Simulation summary

tetragonal CuAl₃N₂S₂ (space group P4̄m2) was studied in MACE-MPA-0 (machine-learned potential), where its cell volume per atom equals 14 Å3/atom.
Within HSE06, monoclinic Rb₂Ag₂ThO₄ (space group C2/m) is found to have a cell volume per atom of 20 Å3/atom.
rhombohedral HgGa₄Sb₄Te (space group R3m) was studied in PBEsol, where its cell volume per atom equals 30 Å3/atom.
Within r2SCAN, CsIrSe2 (space group R3m) is found to have a cell volume per atom of 26 Å3/atom.
Within r2SCAN, trigonal LaYO₃ (space group P3̄m1) (under 5 GPa pressure) is found to have a cell volume per atom of 14 Å3/atom.
Within r2SCAN, cubic YAlF₆ (space group Fm3̄m) is found to have a cell volume per atom of 16 Å3/atom.
Within BEEF-vdW, ilmenite-type MgTiO₃ (biaxial ε_∥ = +2%, (112̄0) plane) is found to have a cell volume per atom of 11 Å3/atom. As measured, unstrained MgTiO3 (R-3) has a volume of 10.25 Å³/atom (diffraction).
Within MS-B86bl, Ta2Co (space group I4/mcm) is found to have a cell volume per atom of 15 Å3/atom. Measurements on it find a volume of 15.49 Å³/atom (diffraction).
tetragonal RuAl₂ (space group I4/mmm) was studied in LDA, where its cell volume per atom equals 13 Å3/atom.
Within PET-OMAD-S (machine-learned potential), cubic Ni₂AuSn (space group Fm3̄m) is found to have a cell volume per atom of 14 Å3/atom.
cubic ordered V₃Al₀.₅Ga₀.₅ (space group Pm3̄) was studied in MACE-MPA-0 (machine-learned potential), where its cell volume per atom equals 14 Å3/atom.
Within PBEsol, tetragonal GaAl₅P₆ (space group P4̄m2) (under 4 GPa pressure) is found to have a cell volume per atom of 20 Å3/atom.